Bi2TeI (R-3m): calculated and measured properties

Bulk modulus: calculated: r2SCAN+rVV10 22.2 GPa | lab: 37 GPa (powder, synchrotron XRD in a diamond anvil cell)
Lattice constant a: calculated: r2SCAN+D3(BJ) 4.381 Å; PBE+D3(BJ) 4.394 Å | lab: 4.38 Å (XRD)